Task: estimate the r2SCAN+SOC result for Ag substituting for V in VIr3 in Pm-3m (1 in 8).
Answer: DOS near E$_F$ (about ±0.4 eV) 0.653 states/eV per atom

Task: estimate the PBEsol result for a neutral Al-on-Rh antisite in Hf3Rh2NiInAl2 in Cm (27-atom cell, from the pure elements).
Answer: energy of formation 1.44 eV

Q: What does rev-vdW-DF2 give for the (110) surface plane of PbClBr in No. 62 (thickness t = 3.9 Å) (remark: doubtful: it includes the strain energy of another functional's geometry)?
A: The surface energy γ is 0.27 J m-2.

Task: estimate the r2SCAN result for the (110) surface plane of Pb$_6$S$_5$Te in No. 10 (thickness t = 3.7 Å).
Answer: ionization potential (IP) 4.37 eV

Task: estimate the r2SCAN+SOC result for the (10-10) surface of LaIr2PdAl4 in R-3m (6.1 Å film) (remark: doubtful: it includes the strain energy of another functional's geometry).
Answer: surface energy γ 1.64 J m-2

Task: estimate the HSE06 result for neutral antimony on the gold site in AuAgSb in No. 216 (24-site supercell).
Answer: DOS near E$_F$ (about ±0.4 eV) 0.300 states/eV per atom

Task: estimate the PBEsol+DMFT result for the (010) surface of LiVTiSe4 in Cm (6.9 Å film).
Answer: theoretical band-gap energy 0.00 eV

Task: estimate the HSE06 result for a (10-10)-oriented film of Sr$_5$Mg (~12 Å thick ({11-20} of the parent hexagonal lattice), outermost Sr replaced by Ba).
Answer: theoretical band-gap energy 0.00 eV

Task: estimate the r2SCAN result for the (001) surface plane of LaScO$_3$ in No. 11 (thickness t = 6.4 Å).
Answer: surface energy γ 0.68 J m-2

Q: What does TM give for the (10-10) surface plane of ScZr$_2$N$_3$ in No. 164 (thickness t = 11.1 Å) (remark: doubtful: it includes the strain energy of another functional's geometry)?
A: The surface energy γ is 3.36 J m-2.

Task: estimate the HISS+SOC result for the (11-20) surface plane of RbZnP in No. 187 (thickness t = 8.1 Å) (remark: doubtful: it includes the strain energy of another functional's geometry).
Answer: surface energy γ 0.45 J m-2

Q: What does PBEsol give for the (100) surface plane of Y$_2$Pt$_2$Bi in No. 127 (thickness t = 7.9 Å) (remark: doubtful)?
A: The DOS near E$_F$ (about ±0.2 eV) is 0.418 states/eV per atom.

Q: What does r2SCAN give for Rh$_5$Pt in No. 123?
A: The formation enthalpy is -0.01 eV per atom.

Task: estimate the HSE06 result for alpha-Zn$_3$V$_2$O$_8$.
Answer: theoretical largest E$_g$ near the Fermi energy 4.506 eV and theoretical ε(lowest unoccupied) − ε(highest occupied) 4.506 eV
In the lab, it shows a band gap of 2.96 eV (powder, UV-vis absorption edge with integrating sphere).

Q: What does r2SCAN give for Hf$_5$TaFe$_4$ in No. 123?
A: The elastic stiffness coefficient c$_{33}$ is 278.2 GPa, the elastic stiffness coefficient c$_{44}$ is 86.68 GPa, the Poisson's ratio from the Hill-averaged bulk and shear moduli is 0.273, the longitudinal sound speed in the polycrystalline material is 4.707 km s⁻¹, the transverse wave speed c$_T$ in a polycrystalline solid is 2.631 km s⁻¹ and the Debye temperature from elastic wave velocities is 344.6 K.

Q: What does PBEsol give for a neutral vacant chromium site in Cr$_2$GaC in No. 166 (28-site supercell)?
A: The DOS near E$_F$ (about ±0.4 eV) is 0.855 states/eV per atom, the spin polarization near the Fermi level is 7.33 %, the net μ$_{spin}$ per cell is 7.461 μ_B and the largest local magnetic moment (spin contribution) is 0.986 μ_B.

Task: estimate the DD-RSH-CAM result for a tantalum dopant on a niobium site in SrAlNbO$_5$ in No. 15 (1 of 4 replaced).
Answer: theoretical largest E$_g$ near the Fermi energy 6.376 eV and theoretical ε(lowest unoccupied) − ε(highest occupied) 6.376 eV

Task: estimate the rev-vdW-DF2 result for the (100) surface plane of MgC$_2$ in No. 136 (thickness t = 15.7 Å).
Answer: ionization potential (IP) 6.39 eV

Q: What does BEEF-vdW give for a niobium dopant on a tungsten site in Co$_2$WSi$_2$ in No. 139 (1 of 5 replaced) (remark: doubtful: it includes the strain energy of another functional's geometry)?
A: The substitutional energy is -2.05 eV.

Q: What does MS2 give for the (100) surface plane of InAl$_4$P$_2$As$_3$ in No. 44 (thickness t = 8.0 Å)?
A: The CBM depth below vacuum is 4.16 eV.

Task: estimate the r2SCAN result for WCo$_4$Al in No. 164.
Answer: DOS near E$_F$ (about ±0.4 eV) 0.940 states/eV per atom, spin polarization near the Fermi level -40.49 % and largest local magnetic moment (spin contribution) 1.856 μ_B

Task: estimate the r2SCAN result for the (010) surface of Cu2HgSiSSe3 in Cm (8.0 Å film).
Answer: theoretical band-gap energy 1.37 eV

Q: What does LDA give for the (010) surface plane of ZrTi$_5$C$_6$ in No. 12 (thickness t = 9.3 Å)?
A: The DOS near E$_F$ (about ±0.2 eV) is 0.388 states/eV per atom.

Task: estimate the r2SCAN result for orthorhombic Cu$_2$GeSe$_3$.
Answer: DOS near E$_F$ (about ±0.4 eV) 0.171 states/eV per atom